Calculated properties

Crystal; Symmetry; Case; experiment; Theory; Remark; Result
Br2ClCs3; Cmcm, no. 63; -; -; PET-OMAD-S (machine-learned potential); -; formation energy -1.9 eV atom⁻¹
Cd2Mg3Rh; P4/mmm, no. 123; -; -; LDA; -; cell volume per atom 17 Å^3/atom
La3Sb2Te; P-3m1, no. 164; -; -; PBEsol+SOC; -; DOS near E_F (about ±0.2 eV) 0.370 states/eV per atom
InGa4P3Sb2; R3m; -1.5% biaxial strain in the (0001) plane; -; r2SCAN50; -; "E_strain 5.952 meV per atom; average in-plane stress (σ_xx + σ_yy)/2 (tensile > 0) -2.744 GPa"
Ba3O9SrTa2; P-3m1, no. 164; +1.2% biaxial strain in the (10-10) plane; unstrained Ba3O9SrTa2 (P63/mmc): volume 16.34 Å³/atom (diffraction); PBEsol; -; cell volume per atom 16 Å^3/atom
ClF6K; R-3, no. 148; +2.25% uniaxial strain along [11-20], other dimensions held; -; MGGAC; -; computed bandgap 3.6 eV
AsAu2Cs3PRb; Pm, no. 6; on the lattice of Cs3KAu2AsP; -; HSE06; -; computed minimum direct energy gap 1.474 eV
CuMo2Rh; Pmm2, no. 25; -; -; PBEsol; -; "lowest zone-centre optic mode frequency (negative when imaginary) 99.49 cm⁻¹; electron-phonon coupling parameter 0.554; mean free path l_e of conduction electrons at 300 K 4.595 nm"
AgCu2Zn; P4/mmm, no. 123; on the lattice of Pd2AgZn; -; PBEsol; -; "DOS near E_F (about ±0.2 eV) 0.306 states/eV per atom; mean Fermi speed 9.866 10⁵ m/s"
Sn6STe5; P-3m1; -; -; MACE-MPA-0 (machine-learned potential); -; lowest zone-centre optic mode frequency (negative when imaginary) -38.95 cm⁻¹
VPdGa2; P4/mmm; -; -; HSE06; -; cell volume per atom 14 Å^3/atom
CNbSiTi; P-6m2, no. 187; -; -; r²SCAN; -; cell volume per atom 13 Å^3/atom
AgSc; Cmcm, no. 63; -; AgSc (Pm-3m): formation enthalpy -52.5 kJ/mol; r²SCAN; -; formation energy -0.2 eV atom⁻¹
NaO2Tl; R3m, no. 160; -; -; SOGGA; doubtful; ε(0) 14
HgS (mercuric sulfide); Pmmn, no. 59; -; HgS (F-43m): volume 25.05 Å³/atom (diffraction); PBEsol; -; cell volume per atom 28 Å^3/atom
BeZn3S4; P-4m2; -; -; LDA; -; electron effective mass 0.21 m₀